Computed values

With rigid-ion Morse (force field), we obtain for zirconia [Pca21, No. 29] (under uniaxial strain of +0.75% in the [001] direction) a volume per atom of 11.5 Å3/atom. When unstrained ZrO2 (Pca21) is measured, the volume is 11.28 Å³/atom (diffraction).
With rev-vdW-DF2, we obtain for Cr2OTeI2 [Pmm2, No. 25] a volume per atom of 25.3 Å3/atom.
Calculations on Mn3SnN [R-3m, No. 166] (under biaxial strain of +0.8% in the (0001) plane) with MACE-MPA-0 (machine-learned potential) yield a volume per atom of 12.6 Å3/atom.
Calculations on C11b molybdenum digermanide (under biaxial strain of -1% in the (001) plane) with GGA-PBEsol yield a volume per atom of 14.6 Å3/atom. Experimentally, unstrained MoGe2 (Pnma) has a volume of 15.65 Å³/atom (diffraction).
With GGA-PBEsol, we obtain for Li2PtCd [F-43m, No. 216] a volume per atom of 15.6 Å3/atom.
Calculations on LaYCo4P4 [C2/m, No. 12] (spins antiparallel between neighbouring (110) planes) with GGA-PBE yield a volume per atom of 14.5 Å3/atom.
With PET-OMAD-S (machine-learned potential), we obtain for ordered CdSe0.25Te0.75 [R3m, No. 160] a volume per atom of 32.7 Å3/atom.
Calculations on MgAl2HfO6 [P-3m1, No. 164] with r²SCAN yield a volume per atom of 10.5 Å3/atom.
With PBE+U, we obtain for CoNiZn2O4 [C2/m, No. 12] a volume per atom of 9.9 Å3/atom.
With revTPSS, we obtain for rock-salt AlAs [Fm-3m] a volume per atom of 18.1 Å3/atom. As measured, AlAs (F-43m) has a volume of 22.67 Å³/atom (diffraction).
With GGA-PBE, we obtain for HfWN2 [P-6m2, No. 187] (ordered P-6m2 structure with 25% unlike-atom pairs) a volume per atom of 11.1 Å3/atom.
Calculations on cadmium dolomite (Mg0.5Cd0.5CO3) (under biaxial strain of -1% in the (0001) plane) with GGA-PBE yield a volume per atom of 10.6 Å3/atom. Experimentally, unstrained Mg0.5Cd0.5CO3 (R-3) has a volume of 10.30 Å³/atom (diffraction).